First-principles data

calcite-type MgCO₃ was studied in HSE, where its computed lowest direct bandgap equals 7.69 eV and its computed E_gap with SO coupling equals 7.16 eV.
Within r²SCAN+U shifted to the HSE06 gap, MnFe₃P₄O₁₆ [Pc, monoclinic] is found to have a n(0) of 1.84, an ion-clamped dielectric constant of 3.39, a refractive index at 589 nm of 1.89, a Δn(λ → ∞) of 0.057, a Δn(589 nm) of 0.065 and an Abbe number (νd) of 20.
Within r²SCAN+rVV10 shifted to the HSE06 gap, Hf₂MnK₂Te₆ [C2/m, monoclinic] is found to have a refractive index n along [100] at λ = 589 nm of 2.74, a n (E ∥ b, λ = 589 nm) of 2.72 and an index of refraction at 589 nm for light polarized perpendicular to the ab-plane of 2.95.
Within r²SCAN, Al₃MnY₃Si₂ [P6̄2m, hexagonal] is found to have a resistivity–mean free path product along the worst axis of 37.1 ×10⁻¹⁶ Ω m².
Ba₃N₂ [P3̄m1, trigonal] was studied in r²SCAN+rVV10, where its wavelength at the reflectance minimum equals 560 nm and its reflectivity at the dip wavelength equals 19 %.
Within r²SCAN, MnCaPH [P4/nmm, tetragonal] is found to have a CBM effective mass of 1.50 mₑ.
Within r²SCAN with spin–orbit coupling, C₄H₄O₂ [P1̄, triclinic] is found to have a r²SCAN energy gap with spin-orbit interaction of 4.11 eV.
Within r²SCAN+rVV10, BiAg [P6₃/mmc, hexagonal] is found to have a density of states at the Fermi level of 0.42 per eV per atom.
AlMgSr₂ [P4/mmm, tetragonal] was studied in r²SCAN, where its Sr–Al nearest-neighbor distance equals 3.43 Å and its Sr–Mg nearest-neighbor distance equals 3.62 Å.
Within r²SCAN, Ir₃Ni₂Ca [P6/mmm, hexagonal] is found to have a Ni–Ir nearest-neighbor distance of 2.51 Å and a Ca–Ni nearest-neighbor distance of 3.00 Å.
Within r²SCAN+U shifted to the HSE06 gap, Li2MnSiO4 [Pc] is found to have a threshold energy for direct absorption of 1 per micrometer of 5.11 eV, a computed E_onset − Eg of 0.30 eV, a threshold energy for direct absorption of 10 per micrometer of 6.48 eV, an α_direct at λ = 589 nm of 0.00 per μm and a limiting efficiency of a 0.5-micrometre-thick solar cell based on the direct absorption spectrum of 0.0 %.
Ga₂SrTe₄ [I422, tetragonal] was studied in r²SCAN, where its r²SCAN bandgap excluding SOC equals 0.57 eV. When Ga2SrTe4 (I4/mcm) is measured, the band gap is 0.93 eV (powder, 295 K, diffuse reflectance).
Within r²SCAN+U, Ca3Fe2TiO8 [P21] is found to have a valence-band separation Ev1 − Ev2 within the VBM spin channel of 0.01 eV.
Within r²SCAN+rVV10 shifted to the HSE06 gap, C11H17NO3S [P-1] is found to have a n(0) of 1.68, an ion-clamped dielectric constant of 2.83, a refractive index at 589 nm of 1.71, a Δn(λ → ∞) of 0.194, a Δn(589 nm) of 0.222 and an Abbe number (νd) of 32.
NiPd2Ga8 [C2/m] was studied in r²SCAN, where its Ni 3d electron count per atom (filled states) equals 8.9, its Ni 3d-band center vs. EF (occupied states) equals -2.54 eV, its Pd 4d electron count per atom (filled states) equals 9.2, its Pd 4d-band center vs. EF (occupied states) equals -3.95 eV, its Ga 4s electron count per atom (filled states) equals 1.1 and its Ga 4s-band center vs. EF (occupied states) equals -6.42 eV.
Within r²SCAN, Pt₂Ni₂Co₃ [C2/m, monoclinic] is found to have a formation enthalpy of -0.1 eV/atom.